Simulation summary

According to DFT (PBE), hexagonal-diamond Ge (space group P63/mmc) has a V/N of 23.9 Å³ per atom. When Ge (Fd-3m) is measured, the volume is 22.64 Å³/atom (298 K, diffraction).
At the MACE-MPA-0 (machine-learned potential) level, GaAlNP (space group Pmm2) (remark: without LO-TO splitting) shows an ω_max(Γ) of 498 1/cm.
At the MACE-MPA-0 (machine-learned potential) level, HfSiGe₂O₈ (space group P1̄) shows a Voigt–Reuss–Hill shear modulus of 128.1 GPa, a Young's modulus (Voigt–Reuss–Hill average) of 321.1 GPa, a ν_VRH of 0.253, a longitudinal wave speed cL in a polycrystal of 7.606 km s⁻¹, a polycrystalline transverse sound velocity of 4.373 km s⁻¹ and a θD from elastic constants of 673.1 K.
At the DFT (PBE) level, La2CrCo2Ga5 (space group Ibam) shows a V/N of 18.6 Å³ per atom.
At the GLLB-SC level, Al2O3 (space group Pbcn) shows a theoretical band gap Eg of 8.96 eV. In the lab, Al2O3 (α, R-3c) shows a band gap of 8.7 eV (single crystal).
According to rev-vdW-DF2, a sheet of WMo2SnTe8 (remark: doubtful) has a workfunction of 4.66 eV.
According to DFT (r2SCAN), LaRu₃GeSi (space group P6₃/mmc) (remark: doubtful: it includes the strain energy of another functional's geometry) has a ΔHf of -0.56 eV atom⁻¹.
At the DFT (PBE) level, KAlHf₂O₆ (space group Fm3̄m) shows a ν_VRH of 0.297, a longitudinal wave speed cL in a polycrystal of 6.256 km s⁻¹, a polycrystalline transverse sound velocity of 3.358 km s⁻¹ and a θD from elastic constants of 462.7 K.
According to DFT (r2SCAN), VAl₃O₆ (space group R3) (remark: doubtful: it includes the strain energy of another functional's geometry) has a ΔHf of -3.15 eV atom⁻¹.
According to DFT (PBEsol), SnSi₅Ge₆ (space group P3m1) has a lattice constant a of 3.988 Å, a lattice constant c of 19.61 Å, a theoretical density of 4.272 g cm⁻³ and a ⟨dNN⟩ of 2.418 Å.
According to r²SCAN+rVV10, WReSe4 (space group P21/m) (at 6 GPa) has a V/N of 19.1 Å³ per atom.
According to DFT-LDA, B₂NP (space group R3m) has a lowest zone-centre optic mode frequency (negative when imaginary) of 300.9 1/cm.
At the SevenNet-l3i5+D3(BJ) (machine-learned potential) level, ordered Hg₀.₅Zn₀.₅S (space group P3m1) shows a bulk modulus B of 63 GPa.
According to GW (G₀W₀@PBE), MoSTe (space group R3m) has a theoretical lowest direct bandgap of 1.614 eV.
At the DFT (PBEsol) level, In2ScAlO6 (space group P-6m2) shows a theoretical lowest direct bandgap of 2.421 eV.
According to CHGNet 0.3.0 (machine-learned potential), Ge₃N₄ (space group P31c) (+3% (112̄0) biaxial strain) has a strain energy per atom of 12.85 meV per atom and an average in-plane stress (tensile positive) of 5.404 GPa.